Simulation summary

1. K2PuS6Y2 (No. 12): hybrid DFT (HSE06) theoretical direct gap Eg^dir 2.21 eV
2. Ca2MgO6Ta (No. 14): hybrid DFT (HSE06) theoretical direct gap Eg^dir 0.28 eV
3. Ti2I3Cl3 (Amm2): hybrid DFT (HSE06) theoretical direct gap Eg^dir 2.24 eV, theoretical band gap with SOC 2.20 eV
4. C12H12CdCl2N2O2 (P-1): hybrid DFT (HSE06) theoretical direct gap Eg^dir 3.89 eV, theoretical band gap with SOC 3.64 eV
5. BaHI (No. 129): hybrid DFT (HSE06) theoretical direct gap Eg^dir 3.58 eV, theoretical band gap with SOC 3.46 eV, theoretical smallest direct gap including spin–orbit coupling (SOC) 3.46 eV
6. B2K3O6Yb (No. 58): hybrid DFT (HSE06) theoretical direct gap Eg^dir 4.18 eV
7. AcFeTeO6 (P-31c): hybrid DFT (HSE06) theoretical direct gap Eg^dir 3.82 eV, theoretical band gap with SOC 3.73 eV
8. N2S4 (No. 102): hybrid DFT (HSE06) theoretical direct gap Eg^dir 2.28 eV, theoretical band gap with SOC 2.12 eV
9. C15H16ClN3O4 (No. 2): hybrid DFT (HSE06) theoretical direct gap Eg^dir 3.59 eV, theoretical band gap with SOC 3.58 eV
10. AgV2AsO8 (P-3m1): DFT (r2SCAN) theoretical direct gap Eg^dir 2.16 eV
11. BiAu5S4 (P-1): hybrid DFT (HSE06) theoretical direct gap Eg^dir 0.91 eV, theoretical band gap with SOC 0.16 eV, theoretical smallest direct gap including spin–orbit coupling (SOC) 0.35 eV
12. CaW(PO4)2 (C2/m): r²SCAN+U theoretical direct gap Eg^dir 2.07 eV, theoretical band gap with SOC 2.10 eV
13. VSbS3 (Pnma): hybrid DFT (HSE06) theoretical direct gap Eg^dir 1.28 eV, theoretical band gap with SOC 1.28 eV
14. BK2O3 (No. 194): hybrid DFT (HSE06) theoretical direct gap Eg^dir 2.13 eV
15. C9H8Cl3NO2 (P-1): hybrid DFT (HSE06) theoretical direct gap Eg^dir 4.01 eV, theoretical band gap with SOC 3.98 eV
16. O8PaPu2 (No. 1): hybrid DFT (HSE06) theoretical direct gap Eg^dir 2.37 eV
17. CsCuS (No. 63): hybrid DFT (HSE06) theoretical direct gap Eg^dir 2.62 eV, theoretical band gap with SOC 2.61 eV
18. YBiO3 (R3c): hybrid DFT (HSE06) theoretical direct gap Eg^dir 4.53 eV, theoretical band gap with SOC 3.85 eV, theoretical smallest direct gap including spin–orbit coupling (SOC) 3.99 eV; vs lab value: YBiO3 (defective fluorite-type cubic, Fm-3m): smallest direct gap = 3.6 eV (film, spectroscopic ellipsometry and optical transmission)
19. BrCu6IO8 (No. 225): hybrid DFT (HSE06) theoretical direct gap Eg^dir 2.92 eV, theoretical band gap with SOC 2.81 eV
20. BaCl8Pu2 (No. 2): hybrid DFT (HSE06) theoretical direct gap Eg^dir 3.40 eV
21. Ge3PbS4 (No. 6): hybrid DFT (HSE06) theoretical direct gap Eg^dir 1.82 eV, theoretical band gap with SOC 1.05 eV, theoretical smallest direct gap including spin–orbit coupling (SOC) 1.75 eV
22. AcGdO8V2 (No. 119): hybrid DFT (HSE06) theoretical direct gap Eg^dir 4.57 eV, theoretical band gap with SOC 4.41 eV
23. RbScPo2 (R-3m): hybrid DFT (HSE06) theoretical direct gap Eg^dir 1.89 eV, theoretical band gap with SOC 0.44 eV, theoretical smallest direct gap including spin–orbit coupling (SOC) 0.98 eV
24. CoSbP (Pbca): hybrid DFT (HSE06) theoretical direct gap Eg^dir 1.10 eV, theoretical band gap with SOC 0.81 eV, theoretical smallest direct gap including spin–orbit coupling (SOC) 1.09 eV